First-principles data

Task: estimate the GGA-PBEsol result for α-Sn (Fd3̄m).
Answer: volume 34.8 Å^3/atom
When it is measured, the volume is 34.19 Å³/atom (diffraction).

Q: What does GGA-PBEsol give for ZnCdMgTe₃ (Imm2)?
A: The volume is 31.7 Å^3/atom.

Task: estimate the SevenNet-0 (machine-learned potential) result for Ga₂TiHf (P4/mmm).
Answer: volume 17.0 Å^3/atom

Q: What does MACE-MPA-0 (machine-learned potential) give for Cs2MoO2S2 (C2/c) (-2.4% biaxial strain in the (001) plane)?
A: The volume is 29.8 Å^3/atom.

Q: What does mBEEF give for rhombohedral GeTe (-1.6% biaxial strain parallel to (101̄0))?
A: The volume is 25.9 Å^3/atom.
As measured, unstrained GeTe (Fm-3m) has a volume of 26.81 Å³/atom (diffraction).

Q: What does r²SCAN give for Rb2In2PbSn (P4mm)?
A: The volume is 36.7 Å^3/atom.

Task: estimate the vdW-DF2 result for BaV2PdO8 (P-3) (-2% biaxial strain in the (11-20) plane).
Answer: volume 14.9 Å^3/atom

Task: estimate the MACE-MPA-0 (machine-learned potential) result for BaSrTiSeS3 (P21).
Answer: volume 29.2 Å^3/atom

Task: estimate the r²SCAN+SOC result for GaTl₂In₃Pd₆ (Cmmm).
Answer: volume 17.6 Å^3/atom

Q: What does PBEsol+D4 give for MgCdS2 (P-4m2)?
A: The volume is 23.2 Å^3/atom.

Q: What does SevenNet-0+D3(BJ) (machine-learned potential) give for TiS3 (P21/m)?
A: The volume is 17.5 Å^3/atom.
In experiments on TiS3 (P21/m), the volume is 18.12 Å³/atom (293 K, diffraction).

Task: estimate the PET-OMat-S (machine-learned potential) result for AuSb (P6₃/mmc).
Answer: volume 24.3 Å^3/atom